Compound  Space group  Case  measured  Functional  Remark  Result
gamma-germanium nitride  Fd-3m, no. 227  indium replacing germanium (4-fold site), 1 out of 12  -  DFT (r2SCAN)  -  theoretical largest Eg near the Fermi energy 1.744 eV; theoretical occupied-unoccupied gap 0.000 eV
ordered Hf0.5Ti0.5O2  Pmn21, no. 31  (100) surface, 7.8 Å thin film  -  DFT (PBE)  -  VBM depth below vacuum 7.3 eV
Li2Pt3B  P4332  (001) surface, 5.1 Å film  -  BLYP  doubtful: it includes the strain energy of another functional's geometry  surface formation energy 1.1 J/m²
ordered WS1.5Se0.5  Cm, no. 8  -  -  hybrid DFT (HSE06)  -  theoretical direct gap Eg,dir 2.130 eV
β-lithium arsenate  -  -  formation enthalpy = -2.2055 eV/atom (298 K)  DFT (PBE)  -  E_form -1.9 eV atom⁻¹
Bi2In2Ca5Sr3  Fmm2, no. 42  -  -  PET-OMat-S (machine-learned potential)  -  transverse elastic wave velocity in the polycrystal 1.710 km/s; θD^el 170.7 K
ZnSb2O6  P42/mnm  (001) surface, 9.3 Å film  -  PBE+D3(BJ)  doubtful: it includes the strain energy of another functional's geometry  surface formation energy 2.0 J/m²
wurtzite InN  P63mc  (11-20) surface, 5.4 Å film  bulk InN (P63mc): band gap = 0.7 eV (approximate)  r²SCAN0  -  theoretical direct gap Eg,dir 2.052 eV
WSSe  R3m  -  -  SevenNet-0+D3(BJ) (machine-learned potential)  -  cell volume per atom 18 Å3/atom
Zr2CaBaO6  Imm2, no. 44  (100) surface, 5.8 Å thin film  -  rigid-ion Morse (force field)  -  surface formation energy 1.8 J/m²
LuLi2Cl5  I4/m, no. 87  (100) surface, 12.1 Å thin film  -  DFT (LDA)  -  electron affinity χ 4.2 eV
Sb2SeTe2  -  freestanding sheet  -  DFT (PBEsol)  doubtful  VBM depth below vacuum 5.1 eV
rutile TiO2  P42/mnm  neutral F interstitial, 24-atom cell, O-rich  -  SevenNet-l3i5 (machine-learned potential)  -  defect formation enthalpy ΔHf 0.7 eV
aluminum  -  indium at a substitutional site, 12.5% In-doped  -  DFT (r2SCAN)  -  average DOS within approximately ±0.4 eV of the Fermi level 0.383 states/eV per atom
VGaC2  R3m, no. 160  germanium replacing vanadium, 1 out of 7  -  DFT (PBEsol)  doubtful: it includes the strain energy of another functional's geometry  substitution energy 1.9 eV
Rh3LiNa2O6  C2/m, no. 12  neutral rhodium on the sodium site, 36-atom cell, chemical potentials of the pure elements  -  DFT (r2SCAN)  -  defect formation enthalpy ΔHf 4.8 eV
NbVO4  P-421m, no. 113  (100) surface, 9.4 Å thin film  -  DFT (LDA)  -  work function Φ 5.5 eV
ordered NiSi0.5Ge0.5  Pmc21, no. 26  (010) surface, 17.3 Å thin film  -  DFT (r2SCAN)  -  work function Φ 4.4 eV
ordered Ga0.2Al0.8Sb  R3m, no. 160  (11-20) surface, 4.4 Å thin film  -  DFT (LDA)  -  VBM depth below vacuum 5.1 eV
RuTaN  P4/nmm, no. 129  -  -  DFT (PBEsol)  doubtful: it includes the strain energy of another functional's geometry  E_form -0.8 eV atom⁻¹
alpha-quartz beryllium fluoride  P3121, no. 152  (0001) surface, 7.0 Å thin film  -  DFT (LDA)  -  electron affinity χ 3.0 eV
WMoSe3S  P3m1  -  -  MACE-MPA-0+D3(BJ) (machine-learned potential)  -  bulk modulus B 56 GPa
NiFeMn  I4mm, no. 107  (110) surface, 5.2 Å thin film  -  MACE-MPA-0 (machine-learned potential)  -  surface formation energy 2.2 J/m²
Al3Cu2  I4/mmm, no. 139  -  -  DFT (PBEsol)  -  average DOS within approximately ±0.2 eV of the Fermi level 0.337 states/eV per atom
beta-HgS  F-43m  -  HgS (cinnabar, P3121): bulk modulus = 19.4 GPa (diamond-anvil powder XRD)  DFT (PBEsol)  -  bulk modulus B 60 GPa
MnFe3  R-3m  (11-20) surface, 7.2 Å film  -  DFT (PBEsol)  doubtful  average DOS within approximately ±0.2 eV of the Fermi level 1.781 states/eV per atom
cobalt monoboride  Pnma, no. 62  -  volume = 7.86 Å³/atom (diffraction)  PET-OMat-S (machine-learned potential)  -  cell volume per atom 8 Å3/atom
AlGaIn2Sb4  Pm, no. 6  neutral aluminum on the gallium site, 32-atom cell, chemical potentials of the pure elements  -  DFT (PBE)  doubtful  defect formation enthalpy ΔHf 0.0 eV
TiAu3  I4/mmm  (100) surface, 8.5 Å film  -  revPBE  -  net magnetization 0.1 μB/atom
Zn6S4SeTe  P3m1, no. 156  neutral vacant zinc site (site 4 of 6), simulation box of 36 atoms  -  DFT (PBEsol)  -  average outward movement of the atoms coordinating the defect site -0.257 angstrom; largest atomic shift in the host crystal 0.302 angstrom
InCuBaH6  F-43m, no. 216  (110) surface, 10.8 Å thin film  -  DFT (PBEsol)  -  work function Φ 3.9 eV
AgBiOTe  P4/nmm  (100) surface, 6.1 Å film  -  DFT (PBEsol)  doubtful  average DOS within approximately ±0.2 eV of the Fermi level 0.112 states/eV per atom